Calculated properties

[r²SCAN+rVV10] orthorhombic RuAs2(010) on top of trigonal SiO2(10-10): shortest nearest-neighbour distance across the interface = 2.17 Å
[DFT (r2SCAN)] Mg2PN3 (space group Cmc21): calculated VBM–CBM gap = 4.30 eV; vs experiment: band gap = 5.0 eV (powder, diffuse reflectance)
[r²SCAN+rVV10] NaTl-type LiGa(110) on top of monoclinic Sr2B2O5(001): shortest nearest-neighbour distance across the interface = 1.83 Å, dipole potential step across the interface = 1.15 eV
[a dielectric-dependent hybrid + SOC] β-In0.25Ga1.75O3/β-Ga2O3 on β-Al0.25Ga1.75O3(−201) (remark: this method failed a lab check: barrier for holes): band offset VBM(β-In0.25Ga1.75O3) − VBM(β-Ga2O3) = 0.168 eV
[r²SCAN+rVV10] monoclinic Zn3Mo2O9(001) on top of tetragonal CuInSe2(101): work of separation = 0.489 J/m2, shortest nearest-neighbour distance across the interface = 2.17 Å, dipole potential step across the interface = -0.108 eV
[DFT (r2SCAN)] Ca3Al2As4 (space group C2/c): cell volume per atom = 24.2 A^3/atom
[r²SCAN+rVV10 with HSE06 band edges] orthorhombic ScAlO3(001)/cubic LiCl(100): band offset VBM(ScAlO3) − VBM(LiCl) = 0.820 eV, band offset CBM(ScAlO3) − CBM(LiCl) = -0.538 eV
[r²SCAN+rVV10 with HSE06 band edges] rhombohedral As(0001)/γ-AgI(110) interface (remark: this method failed a lab check: a barrier's change between two metals on one substrate): Schottky barrier Φ_n = 1.38 eV, Schottky barrier Φ_p = 0.892 eV
[r²SCAN+rVV10 with HSE06 band edges] tetragonal Cs2HgO2(001)/hexagonal MoTe2(0001): band offset VBM(Cs2HgO2) − VBM(MoTe2) = 0.197 eV, band offset CBM(Cs2HgO2) − CBM(MoTe2) = 2.40 eV
[r²SCAN+rVV10 with HSE06 band edges] P63/mmc Zr(0001) on R-3m NaLuS2(10-14) (remark: this method failed a lab check: a barrier's change between two metals on one substrate): Schottky barrier Φ_n = 0.301 eV, Schottky barrier Φ_p = 2.95 eV
[r²SCAN+rVV10] Fm-3m GeTe(100) on I4/mmm Ba2SnO4(001): work of separation = 0.578 J/m2, shortest nearest-neighbour distance across the interface = 2.09 Å, dipole potential step across the interface = 3.80 eV
[r²SCAN+rVV10] ML GeSe in contact with Ga(010) (remark: the sheet didn't stay whole): rigid work of separation = 1.13 J/m2, vertical distance between the monolayer and the surface = 2.55 Å, WF of the contact = 4.83 eV, vacuum level with the sheet relative to that without it = -0.379 eV
[r²SCAN+rVV10] R32 Ni3S2(21-31) on Cmcm BaCu4S3(011): shortest nearest-neighbour distance across the interface = 2.19 Å, dipole potential step across the interface = 0.812 eV
[r²SCAN+rVV10] fcc Pt(100) on top of orthorhombic PtSi(011): work of separation = 4.18 J/m2, shortest nearest-neighbour distance across the interface = 2.25 Å, contact potential difference Φ(Pt) − Φ(PtSi) = 0.821 eV
[r²SCAN+rVV10] Ni(111) on SnO2-ended BaSnO3(001) (cubic perovskite structure) (remark: this method failed a lab check: a work of adhesion's change between two substrates): work of separation = 1.92 J/m2, W_ad (capped at 2γ_metal) = 1.92 J/m2, θ_c = 103 °
[r²SCAN+rVV10] F-43m CdS(100) on Fd-3m Si(100): shortest nearest-neighbour distance across the interface = 2.15 Å, dipole potential step across the interface = 1.30 eV
[r²SCAN+rVV10] Pnma Sb2S3(100) on I-42d CuGaSe2(110): work of separation = 0.282 J/m2, shortest nearest-neighbour distance across the interface = 2.29 Å, dipole potential step across the interface = -0.720 eV
[r²SCAN+rVV10] R3m NiS(11-20) on Pbam PbZrO3(011) (remark: this method failed a lab check: work of separation): work of separation = 0.849 J/m2
[r²SCAN+rVV10] D022 NbGa3(101) on top of orthorhombic Al2TiO5(010) (remark: this method failed a lab check: work of separation): work of separation = 1.11 J/m2
[r²SCAN+rVV10 with HSE06 band edges] rhombohedral RbNdSe2(0001)/cubic InP(111)B (remark: 4f levels left out): band offset VBM(RbNdSe2) − VBM(InP) = -0.212 eV, band offset CBM(RbNdSe2) − CBM(InP) = 0.915 eV
[r²SCAN+rVV10] CaWO4(001) with a Cu(001) overlayer (remark: this method failed a lab check: a work of adhesion's change between two substrates): work of separation = 0.600 J/m2, W_ad (capped at 2γ_metal) = 0.596 J/m2, θ_c = 135 °
[r²SCAN+rVV10] Fd-3m HfMo2(100) on Pnma Ir3Si4(100): work of separation = 4.54 J/m2, shortest nearest-neighbour distance across the interface = 2.39 Å, contact potential difference Φ(HfMo2) − Φ(Ir3Si4) = -0.743 eV
[r²SCAN+rVV10] bcc Na(110) on top of tetragonal Pt3Ge(101): work of separation = 1.78 J/m2, shortest nearest-neighbour distance across the interface = 2.72 Å, contact potential difference Φ(Na) − Φ(Pt3Ge) = -2.49 eV
[r²SCAN+rVV10 with HSE06 band edges] monoclinic CuAl(001)/orthorhombic SiSe2(010) interface (remark: this method failed a lab check: a barrier's change between two metals on one substrate): Schottky barrier Φ_n = 0.451 eV, Schottky barrier Φ_p = 2.21 eV
[r²SCAN+rVV10 with HSE06 band edges] tetragonal CoPt(101)/cubic PbTe(111) interface (remark: this method failed a lab check: a barrier's change between two metals on one substrate): Schottky barrier Φ_p = 0.887 eV
[r²SCAN+rVV10 with HSE06 band edges] P-43m Cu3VS4(100) on I41/amd TiO2(112): band offset VBM(Cu3VS4) − VBM(TiO2) = 2.61 eV, band offset CBM(Cu3VS4) − CBM(TiO2) = 1.02 eV
[r²SCAN+rVV10 with HSE06 band edges] F-43m AlP(110) on P4/nmm SrHCl(101): band offset VBM(AlP) − VBM(SrHCl) = 1.59 eV, band offset CBM(AlP) − CBM(SrHCl) = -1.19 eV
[r²SCAN+rVV10] P-6m2 MoP(10-10) on I4/mmm Ca4As2O(001) (remark: this method failed a lab check: work of separation): work of separation = 1.04 J/m2
[r²SCAN+rVV10] tetragonal HgCdTe2(001) [zincblende (100)] on top of cubic CaS(100): work of separation = 0.333 J/m2, shortest nearest-neighbour distance across the interface = 2.78 Å, dipole potential step across the interface = 0.509 eV
[DFT (r2SCAN)] La5CaSe8 (space group I-4, #82): first-step mass gain due to Mg uptake = 3.6 %
[r²SCAN+rVV10] Pm-3m MgAg(100) on Pm-3n W(100): work of separation = 3.20 J/m2, shortest nearest-neighbour distance across the interface = 2.74 Å, contact potential difference Φ(MgAg) − Φ(W) = -0.967 eV
[r²SCAN+rVV10] Mg-terminated KMgF3(001) with an Ag(001) overlayer: interface distance d_int = 2.71 Å